DFT results

* V2CO(11-20) slab [R-3m], 8.8 Å film: PET-OMat-S (machine-learned potential) surface energy σ 2.0 J/m2
* Na4SiGeS5O [Cm]: r2SCAN meta-GGA harmonic average of the effective mass of holes over crystal directions 1.301 mₑ
* Pd4AuAgSn4 [Pm]: DFT (PBE) D(E) averaged from about 0.4 eV below to about 0.4 eV above EF 0.337 states/eV per atom
* beta-Ga2O3 [C2/m], (100) surface, 11.9 Å film: DFT-LDA calculated band-gap energy 2.1 eV [experiment: bulk Ga2O3 (β, C2/m): optical gap = 4.7 eV (single crystal, (100) face, UV transmission)]
* In2NAs(100) slab [Pmn2_1], 5.8 Å film: r2SCAN meta-GGA mean nearest-neighbour distance 2.234 Å, separation of the film's two opposite outermost atomic planes 4.838 Å, minimum interatomic distance 2.071 Å
* cadmium pyrotantalate [Fd-3m], Tl incorporated on the Cd sublattice, 1 in 8: DFT (PBEsol) cell length a 10.42 Å, mean distance between the dopant and its 2 nearest neighbours 2.397 Å, atomic volume change ΔΩ/Ω0 0.861 %
* SnC3Si12 [I-4m2]: DFT-LDA calculated band-gap energy 0.0 eV
* Li3Ag [Fm-3m], neutral Li vacancy (next to 8 Li), 32-atom cell: DFT-LDA average outward breathing displacement of the defect's nearest neighbours -0.194 Å, displacement d_max of the most displaced host atom 0.194 Å
* Al6As4BiSb [C222]: DFT (PBE) atomic volume 26 A^3/atom
* Al12Sb3PAs8 [Cm]: DFT-LDA (remark: doubtful: it includes the strain energy of another functional's geometry) formation energy per atom -0.4 eV/atom
* orthorhombic barium chloride: PET-MAD-S 1.6 (machine-learned potential) atomic volume 30 A^3/atom [experiment: volume = 29.24 Å³/atom (diffraction)]
* WMoSi4 [P4/mmm], neutral missing Mo atom, 24-atom cell, from the pure elements: PW91 (remark: doubtful: it includes the strain energy of another functional's geometry) E_f 3.8 eV
* IrCo, (001)-oriented film, about 9 Å thick ({311} on the underlying cubic axes), with Ru for the outermost Ir: DFT (PBEsol) work function 4.7 eV
* TiMo7N8 [P3m1], neutral missing N atom (site 2 of 4), 32-atom cell: DFT (PBEsol) average outward breathing displacement of the defect's nearest neighbours 0.041 Å, displacement d_max of the most displaced host atom 0.072 Å
* hexagonal-diamond Ge [P63/mmc], (10-10) surface, 10.4 Å film, hydrogen-capped: DFT (PBE) ionization potential (IP) 4.2 eV
* Al2PSb [Pmn2_1]: rSCAN (remark: doubtful: it includes the strain energy of another functional's geometry) formation energy per atom -0.5 eV/atom